Simulation summary

| formula | symmetry | functional | remark | result | experimental value |
|---|---|---|---|---|---|
| YTi2O5 | Pmn21 | Boltzmann equation in the hybrid HSE06 | without scattering by spins, k-mesh untested | lattice thermal conductivity anisotropy ratio κ_max/κ_min at 300 K (BTE, HSE06) 1.62; lowest principal lattice thermal conductivity (LTC) at 300 K from an HSE06 phonon BTE calculation 3.97 W m-1 K-1; orientation-averaged phonon thermal conductivity at 300 K calculated with the HSE06 hybrid functional 4.91 W m-1 K-1 | - |
| La3MoO6 | R-3 | Boltzmann equation in the hybrid HSE06 | without scattering by spins | lattice thermal conductivity anisotropy ratio κ_max/κ_min at 300 K (BTE, HSE06) 1.48; lowest principal lattice thermal conductivity (LTC) at 300 K from an HSE06 phonon BTE calculation 4.94 W m-1 K-1; mean phonon thermal conductivity at 300 K from Boltzmann transport with the HSE06 hybrid functional 6.52 W m-1 K-1 | - |
| KNiGaF6 | P312 | Boltzmann equation in the hybrid HSE06 | without scattering by spins | lattice thermal conductivity anisotropy ratio κ_max/κ_min at 300 K (BTE, HSE06) 3.66; lowest principal lattice thermal conductivity (LTC) at 300 K from an HSE06 phonon BTE calculation 1.08 W m-1 K-1; mean phonon thermal conductivity at 300 K from Boltzmann transport with the HSE06 hybrid functional 3.00 W m-1 K-1 | - |
| SrV4O9 | P4/n | Boltzmann equation in the hybrid HSE06 | without scattering by spins | lattice thermal conductivity anisotropy ratio κ_max/κ_min at 300 K (BTE, HSE06) 2.72; lowest principal lattice thermal conductivity (LTC) at 300 K from an HSE06 phonon BTE calculation 2.87 W m-1 K-1; orientation-averaged phonon thermal conductivity at 300 K calculated with the HSE06 hybrid functional 6.16 W m-1 K-1 | - |
| FeO | C2/c | Boltzmann equation in the hybrid HSE06 | without scattering by spins | lattice thermal conductivity anisotropy ratio κ_max/κ_min at 300 K (BTE, HSE06) 1.54; lowest principal lattice thermal conductivity (LTC) at 300 K from an HSE06 phonon BTE calculation 6.09 W m-1 K-1; orientation-averaged phonon thermal conductivity at 300 K calculated with the HSE06 hybrid functional 8.2 W m-1 K-1 | FeO (wustite, Fm-3m): thermal conductivity = 10 W/(m K) (296 K) |
| ordered Mg0.2Hg0.8Te | I-4m2 | Boltzmann equation in the hybrid HSE06 | k-mesh untested | lattice thermal conductivity anisotropy ratio κ_max/κ_min at 300 K (BTE, HSE06) 1.29; lowest principal lattice thermal conductivity (LTC) at 300 K from an HSE06 phonon BTE calculation 0.86 W m-1 K-1; mean phonon thermal conductivity at 300 K from Boltzmann transport with the HSE06 hybrid functional 1.03 W m-1 K-1; isotropically averaged κ_ph for 20 nm grains at 300 K at the HSE06 level 0.439 W m-1 K-1 | - |
| MnV2O5 | Cmcm | Boltzmann equation in the hybrid HSE06 | without scattering by spins | lattice thermal conductivity anisotropy ratio κ_max/κ_min at 300 K (BTE, HSE06) 1.12; lowest principal lattice thermal conductivity (LTC) at 300 K from an HSE06 phonon BTE calculation 8.38 W m-1 K-1; orientation-averaged phonon thermal conductivity at 300 K calculated with the HSE06 hybrid functional 9.02 W m-1 K-1 | - |
| SnVO4 | Cmmm | Boltzmann equation in the hybrid HSE06 | without scattering by spins | lattice thermal conductivity anisotropy ratio κ_max/κ_min at 300 K (BTE, HSE06) 1.86; lowest principal lattice thermal conductivity (LTC) at 300 K from an HSE06 phonon BTE calculation 12.94 W m-1 K-1; mean phonon thermal conductivity at 300 K from Boltzmann transport with the HSE06 hybrid functional 18.46 W m-1 K-1 | - |
| KNaGdNbO5 | P4/nmm | Boltzmann equation in the hybrid HSE06 | without scattering by spins | lattice thermal conductivity anisotropy ratio κ_max/κ_min at 300 K (BTE, HSE06) 1.55; lowest principal lattice thermal conductivity (LTC) at 300 K from an HSE06 phonon BTE calculation 1.77 W m-1 K-1; mean phonon thermal conductivity at 300 K from Boltzmann transport with the HSE06 hybrid functional 2.42 W m-1 K-1; isotropically averaged κ_ph for 50 nm grains at 300 K at the HSE06 level 1.8 W m-1 K-1 | - |
| spinel Ni2GeO4 | - | Boltzmann equation in the hybrid HSE06 | without scattering by spins | lattice thermal conductivity anisotropy ratio κ_max/κ_min at 300 K (BTE, HSE06) 1.00; lowest principal lattice thermal conductivity (LTC) at 300 K from an HSE06 phonon BTE calculation 34.67 W m-1 K-1; orientation-averaged phonon thermal conductivity at 300 K calculated with the HSE06 hybrid functional 34.67 W m-1 K-1 | - |
| stishovite (SiO2) | P42/mnm | Boltzmann equation in the hybrid HSE06 | - | lattice thermal conductivity anisotropy ratio κ_max/κ_min at 300 K (BTE, HSE06) 1.85; lowest principal lattice thermal conductivity (LTC) at 300 K from an HSE06 phonon BTE calculation 67.80 W m-1 K-1; mean fractional phonon linewidth ⟨Γ/ω⟩ at T = 300 K from HSE06 0.5 %; mean phonon thermal conductivity at 300 K from Boltzmann transport with the HSE06 hybrid functional 87.10 W m-1 K-1 | thermal conductivity = 80 W/(m K) (single crystal, 295 K, time-domain thermoreflectance) |
| BaRu2O6 | P-31m | Boltzmann equation in the hybrid HSE06 | without scattering by spins | lattice thermal conductivity anisotropy ratio κ_max/κ_min at 300 K (BTE, HSE06) 2.53; lowest principal lattice thermal conductivity (LTC) at 300 K from an HSE06 phonon BTE calculation 3.44 W m-1 K-1; orientation-averaged phonon thermal conductivity at 300 K calculated with the HSE06 hybrid functional 6.95 W m-1 K-1 | - |
| Cs2NaCrF6 | R-3m | Boltzmann equation in the hybrid HSE06 | without scattering by spins | lattice thermal conductivity anisotropy ratio κ_max/κ_min at 300 K (BTE, HSE06) 1.13; lowest principal lattice thermal conductivity (LTC) at 300 K from an HSE06 phonon BTE calculation 0.84 W m-1 K-1; orientation-averaged phonon thermal conductivity at 300 K calculated with the HSE06 hybrid functional 0.90 W m-1 K-1 | - |
| ordered Mg0.2Zn0.8S | P3m1 | Boltzmann equation in the hybrid HSE06 | - | lattice thermal conductivity anisotropy ratio κ_max/κ_min at 300 K (BTE, HSE06) 1.82; lowest principal lattice thermal conductivity κ_lat at T = 300 K with the HSE06 hybrid functional 12.3 W m-1 K-1; mean ratio of phonon linewidth to phonon frequency at 300 K from the Boltzmann equation with HSE06 force constants 1.69 %; mean phonon thermal conductivity at 300 K from Boltzmann transport with the HSE06 hybrid functional 19.11 W m-1 K-1 | - |
| CoSn(BO3)2 | R-3 | Boltzmann equation in the hybrid HSE06 | without scattering by spins | lattice thermal conductivity anisotropy ratio κ_max/κ_min at 300 K (BTE, HSE06) 1.36; lowest principal lattice thermal conductivity (LTC) at 300 K from an HSE06 phonon BTE calculation 10.84 W m-1 K-1; orientation-averaged phonon thermal conductivity at 300 K calculated with the HSE06 hybrid functional 13.47 W m-1 K-1 | - |
| MgNi2F6 | P-31m | Boltzmann equation in the hybrid HSE06 | without scattering by spins | lattice thermal conductivity anisotropy ratio κ_max/κ_min at 300 K (BTE, HSE06) 1.28; lowest principal lattice thermal conductivity (LTC) at 300 K from an HSE06 phonon BTE calculation 7.92 W m-1 K-1; mean phonon thermal conductivity at 300 K from Boltzmann transport with the HSE06 hybrid functional 9.41 W m-1 K-1; isotropically averaged κ_ph for 20 nm grains at 300 K at the HSE06 level 4.89 W m-1 K-1 | - |
| SrVTeO6 | P312 | Boltzmann equation in the hybrid HSE06 | without scattering by spins | lattice thermal conductivity anisotropy ratio κ_max/κ_min at 300 K (BTE, HSE06) 1.55; lowest principal lattice thermal conductivity (LTC) at 300 K from an HSE06 phonon BTE calculation 2.53 W m-1 K-1; orientation-averaged phonon thermal conductivity at 300 K calculated with the HSE06 hybrid functional 3.45 W m-1 K-1 | - |
| clinopyroxene CaCoSi2O6 | - | Boltzmann equation in the hybrid HSE06 | without scattering by spins | lattice thermal conductivity anisotropy ratio κ_max/κ_min at 300 K (BTE, HSE06) 1.84; lowest principal lattice thermal conductivity (LTC) at 300 K from an HSE06 phonon BTE calculation 4.73 W m-1 K-1; orientation-averaged phonon thermal conductivity at 300 K calculated with the HSE06 hybrid functional 6.21 W m-1 K-1 | - |
| MgAlCrO4 | Imma | Boltzmann equation in the hybrid HSE06 | without scattering by spins | lattice thermal conductivity anisotropy ratio κ_max/κ_min at 300 K (BTE, HSE06) 1.16; lowest principal lattice thermal conductivity (LTC) at 300 K from an HSE06 phonon BTE calculation 38.43 W m-1 K-1; orientation-averaged phonon thermal conductivity at 300 K calculated with the HSE06 hybrid functional 42.1 W m-1 K-1 | - |
| BaSn2P2 | R-3m | Boltzmann equation in the hybrid HSE06+D3 | without scattering by electrons | lattice thermal conductivity anisotropy ratio κ_max/κ_min at 300 K (BTE, HSE06) 1.24; lowest principal lattice thermal conductivity (LTC) at 300 K from an HSE06 phonon BTE calculation 8.22 W m-1 K-1; orientation-averaged phonon thermal conductivity at 300 K calculated with the HSE06 hybrid functional 9.55 W m-1 K-1 | - |
| HfSiO4 | I41/amd | Boltzmann equation in the hybrid HSE06 | - | lattice thermal conductivity anisotropy ratio κ_max/κ_min at 300 K (BTE, HSE06) 1.18; lowest principal lattice thermal conductivity (LTC) at 300 K from an HSE06 phonon BTE calculation 18.85 W m-1 K-1; mean ratio of phonon linewidth to phonon frequency at 300 K from the Boltzmann equation with HSE06 force constants 1.00 %; orientation-averaged phonon thermal conductivity at 300 K calculated with the HSE06 hybrid functional 19.97 W m-1 K-1 | thermal conductivity = 13.3 W/(m K) (polycrystal, 97.6% dense, 303 K, laser flash and hot disk) |
| CsPt4O8 | C2/m | Boltzmann equation in the hybrid HSE06 | without scattering by spins | lattice thermal conductivity anisotropy ratio κ_max/κ_min at 300 K (BTE, HSE06) 58.92; lowest principal lattice thermal conductivity (LTC) at 300 K from an HSE06 phonon BTE calculation 0.72 W m-1 K-1; orientation-averaged phonon thermal conductivity at 300 K calculated with the HSE06 hybrid functional 23.7 W m-1 K-1 | - |
| Ca6TeS5 | C2/m | Boltzmann equation in the hybrid HSE06 | - | lattice thermal conductivity anisotropy ratio κ_max/κ_min at 300 K (BTE, HSE06) 1.16; lowest principal lattice thermal conductivity (LTC) at 300 K from an HSE06 phonon BTE calculation 4.38 W m-1 K-1; mean ratio of phonon linewidth to phonon frequency at 300 K from the Boltzmann equation with HSE06 force constants 1.24 %; orientation-averaged phonon thermal conductivity at 300 K calculated with the HSE06 hybrid functional 4.62 W m-1 K-1 | - |
| Zr2TlN MAX phase | - | Boltzmann equation in the hybrid HSE06 | without scattering by electrons; metallic, and in good metals electrons carry most of the heat; the lattice part leaves out scattering by electrons, so may be too high | lattice thermal conductivity anisotropy ratio κ_max/κ_min at 300 K (BTE, HSE06) 2.74; lowest principal lattice thermal conductivity (LTC) at 300 K from an HSE06 phonon BTE calculation 5.43 W m-1 K-1; orientation-averaged phonon thermal conductivity at 300 K calculated with the HSE06 hybrid functional 11.7 W m-1 K-1 | - |